formula & symmetry & system & method & remark & result & experiment \\
\hline
ordered Si₀.₆₂₅Ge₀.₃₇₅ & No. 215 & +2.4% equibiaxial strain in (111), other strain components zero & PBE0@PBE & doubtful: the k-points may have missed a band edge, or a crossing of bands & calculated energy gap 1.59 eV & - \\
Mo2 Ni1 & No. 225 & - & DFT-PBEsol & - & calculated energy gap 0.00 eV & - \\
Pd1 Pt4 & No. 12 & biaxially strained by +1% in the (001) plane & DFT (r2SCAN) & - & density of states N(E) averaged over approximately EF ± 0.2 eV 1.713 states/eV per atom & - \\
zinc tungstate (ZnWO₄) & - & two-dimensional crystal, biaxially strained in plane by -1% & DFT-PBEsol & - & elastic strain energy 2.878 meV atom⁻¹; mean in-plane 2D stress (positive = tensile) -1.737 N/m & - \\
Sb2Te3 & Pnma & - & r²SCAN+D3(BJ) & doubtful: it includes the strain energy of another functional's geometry & formation enthalpy -0.09 eV/atom & Sb2Te3 (R-3m): formation enthalpy = -59.05 kJ/mol (powder, 298 K, EMF with glycerol electrolyte) \\
ordered AlAs₀.₅Sb₀.₅ & No. 160 & - & DFT-PBE & - & mh* (harmonic average over directions) 0.179 m_0 & - \\
C5 Ge2 Si5 & No. 8 & applied [010]–[100] shear of +1.12% & rVV10 & - & density of states N(E) averaged over approximately EF ± 0.4 eV 0.140 states/eV per atom; elastic strain energy 0.023 meV atom⁻¹; τ 0.044 GPa & - \\
ordered PbZr₀.₅Ti₀.₅O₃ & No. 25 & - & MACE-MPA-0 (machine-learned potential) & doubtful: it relaxed to a cell whose proportions differ from the given one's by over 8% & V/N 14.7 Å3/atom & - \\